Computed values

We ran r2SCAN+rVV10 on BrFSn (P21, no. 4) and found that its lowest optical phonon frequency at Γ is 50 cm^-1, its maximum zone-center phonon frequency with LO-TO splitting is 422 cm^-1 and its minimum eigenvalue of the static dielectric tensor is 12.73.

When HgS4SiTl2 (I-42m, no. 121) is calculated with HSE06, the magnetization M is 0.00 μB/atom.

When SeSn (P21/m, no. 11) is calculated with vdW-DF-cx, the formation energy is -0.45 eV per atom. In experiments on SeSn (SOL-B), the formation enthalpy is -22.6 kcal/mol (298 K).

We ran r2SCAN on BaKN (F-43m, no. 216) and found that its magnetization M is 0.00 μB/atom.

We ran HSE06 on As2GaLiO7 (C2, no. 5) and found that its magnetization M is 0.00 μB/atom.

When BaCdO2 (R-3m, no. 166) is calculated with G0W0@r2SCAN (with r2SCAN's spin-orbit coupling added), the theoretical min. direct gap (G0W0, incl. SOC) is 4.49 eV and the theoretical direct QP gap minus fundamental QP gap (G_0W_0, SOC included) is 0.60 eV.

We ran r2SCAN+rVV10 on SrSn3F8 (P4mm) and found that its theoretical electronic band gap is 3.34 eV.

We ran r2SCAN+rVV10 on Nd2Sb (I4/mmm) and found that its formation energy is -1.04 eV per atom.

When YAgS2 (P-3m1) is calculated with r2SCAN+rVV10, the average volume per atom is 21.2 Å³/atom.

When wolframite-type MgO4W is calculated with r2SCAN+rVV10, the average volume per atom is 10.8 Å³/atom. When MgO4W (P2/c) is measured, the volume is 11.00 Å³/atom (diffraction).

When F13KSb4 (I4/m, no. 87) is calculated with HSE06+D3, the formation energy is -2.40 eV per atom.

We ran r2SCAN on GaNb2Sb3 (P-4m2, no. 115) and found that its formation energy is -0.32 eV per atom.

When SrPtSb (P-6m2) is calculated with r2SCAN, the r2SCAN electron-phonon resistivity at 300 K in the lowest-resistivity direction is 18.69 uOhm cm.

When Ba3Ge4K (Imm2, no. 44) is calculated with r2SCAN, the magnetization M is 0.00 μB/atom.

When LiVMoO6 (R3) is calculated with HSE06, the theoretical minimum direct band gap is 4.00 eV.

When Al2SrTe4 (I422, no. 97) is calculated with r2SCAN+rVV10, the average volume per atom is 33.0 Å³/atom.

We ran r2SCAN+rVV10 on antiperovskite BrLi3O (Pm-3m, no. 221) and found that its mass density is 3.18 g/cc, its energy above the lowest-energy combination of other phases is 34 meV/atom and its cohesive energy per atom is 3.70 eV per atom.

When O4SnZr (P2/c, no. 13) is calculated with r2SCAN+rVV10, the average volume per atom is 12.1 Å³/atom.

When Mg3N5Y3 (R3m, no. 160) is calculated with r2SCAN, the theoretical minimum direct band gap is 1.75 eV.

When AsPd2 (Fm-3m, no. 225) is calculated with r2SCAN, the formation energy is -0.32 eV per atom.

We ran r2SCAN+rVV10 on Br3PtRb (C2/m, no. 12) and found that its magnetization M is 0.00 μB/atom.

When Ir2Sn2Ti2Zn (P-4m2, no. 115) is calculated with an independent-particle absorption spectrum (r2SCAN, shifted to HSE06's gap) (remark: by direct transitions alone, 0.87 eV above the indirect gap), the photon energy at α = 1 × 10⁴ cm⁻¹ is 1.39 eV.

When As4BaCd4Na (P2/m, no. 10) is calculated with r2SCAN, the magnetization M is 0.00 μB/atom.

We ran HSE06+D3 on KPS2 (Pnma) and found that its magnetization M is 0.00 μB/atom.

We ran r2SCAN on BiKO3Sr (P-3, no. 147) and found that its ε_elec from r2SCAN is 3.56.

When Sc3Ru2Ag3 (P4/mmm) is calculated with r2SCAN, the magnetization M is 0.00 μB/atom.

We ran PBEsol on GaPt2Sr (R-3m, no. 166) and found that its formation energy is -0.74 eV per atom.

We ran HSE06 on Sc2Ta4O2Se11 (C2/m) and found that its theoretical electronic band gap is 0.16 eV.

When Ge2HSi (P-1, no. 2) is calculated with r2SCAN+rVV10, the CBM effective mass is 0.29 m_e.

We ran r2SCAN on Au2LiPS4 (I222, no. 23) and found that its electronic part of the relative permittivity (ε_el) is 5.38.

When GeNaP (R3m, no. 160) is calculated with PBE, the largest principal effective mass of holes is 2.52 m_e, the hole DOS mass is 3.49 m_e, the energy separation between the highest and second-highest valence bands at the VBM k-point is 1.60 eV, the minimum energy spacing between the highest and second-highest valence bands near the band edge is 0.54 eV and the complexity factor N_v*K* for holes is 21.5.

We ran r2SCAN on Ca2AgAuSb2 (Pmc21) and found that its mass density is 6.94 g/cc, its energy above the lowest-energy combination of other phases is 8 meV/atom, its cohesive energy per atom is 3.45 eV per atom and its DOS at E_F is 0.01 per eV per atom.